Simulation summary

compound	space group	case	measured	theory	remark	volume [Å³/atom]
CrAg5	C2/m	-	-	optB88-vdW	-	17.3
Sc3Pd4Zn2	C2/m	-	-	TM	doubtful: the cell isn't fully relaxed	16.6
TiVB2	P2_1/c	-	-	DFT-PBEsol	-	9.6
Ca2N2Br	C2/c	-	-	PET-MAD-S 1.6 (machine-learned potential)	-	18.2
SrMg5Sn2O	Cm	-	-	MACE-MPA-0 (machine-learned potential)	-	22.2
Ni2In-type SrH2	-	-	SrH2 (Pnma): volume = 14.93 Å³/atom (293 K, diffraction)	DFT-PBEsol	-	13.3
Ag2CdGeSe3Te	Cm	-	-	MACE-MPA-0+D3(BJ) (machine-learned potential)	-	27.4
AgSbH6	P4/mmm	P4/mmm-ordered, unlike-pair fraction 67%	-	SOGGA	-	12.8
H4SnNCl3	R3	-	-	MACE-MPA-0 (machine-learned potential)	-	20.1
Cs2LiMnH6	P-3m1	-	-	r2SCAN+rVV10	-	15.8
Ni2MoTe6	C2/m	-	-	r2SCAN+rVV10	not the ground state	24.7
LaPtPO	P4/nmm	-	-	DFT-r2SCAN	-	18.1
rock-salt TaC	-	+0.8% [110] uniaxial strain	unstrained TaC (Fm-3m): volume = 11.04 Å³/atom (diffraction)	MACE-MPA-0 (machine-learned potential)	-	11.2
YNiCu	Pmma	-	-	TM	-	17.3
4H-ZnS	P63mc	+0.5% biaxial strain in the (11-20) plane	unstrained ZnS (4-layer polytype, P63mc): volume = 19.81 Å³/atom (diffraction)	PET-MAD-S 1.6 (machine-learned potential)	-	19.7
Sb	Im-3m	at 2 GPa	Sb (R-3m) at ambient pressure: volume = 30.21 Å³/atom (299 K, diffraction)	HSEsol	-	24.8
Cs2H2SSe	P1	-	-	PET-OMAD-S (machine-learned potential)	-	30.8
NiWSe4	P2/c	+1.5% [100] uniaxial strain	-	SevenNet-l3i5 (machine-learned potential)	-	19.3
Nb4Mo3Ni2	P-3m1	-2.25% uniaxial strain along [1-100]	-	HISS	-	15.4
CH7N7O4	Pc	at 4.5 GPa	CH7N7O4 (Pc) at ambient pressure: volume = 9.59 Å³/atom (293 K, diffraction)	r2SCAN+D3(BJ)-ATM	-	7.7
Sc2Hf2CoIrCu2	P-4m2	+3% biaxial strain in the (100) plane	-	DFT-PBEsol	-	16.5
In2Ga5P7	R3m	+4.5% [0001] uniaxial strain	-	PET-OMAD-S (machine-learned potential)	-	22.2
RuCo3Ni2	Amm2	-	-	DFT-r2SCAN	-	11.2
Hf2FeIr3	Cmmm	-0.75% [001] uniaxial strain	-	N12	-	15.3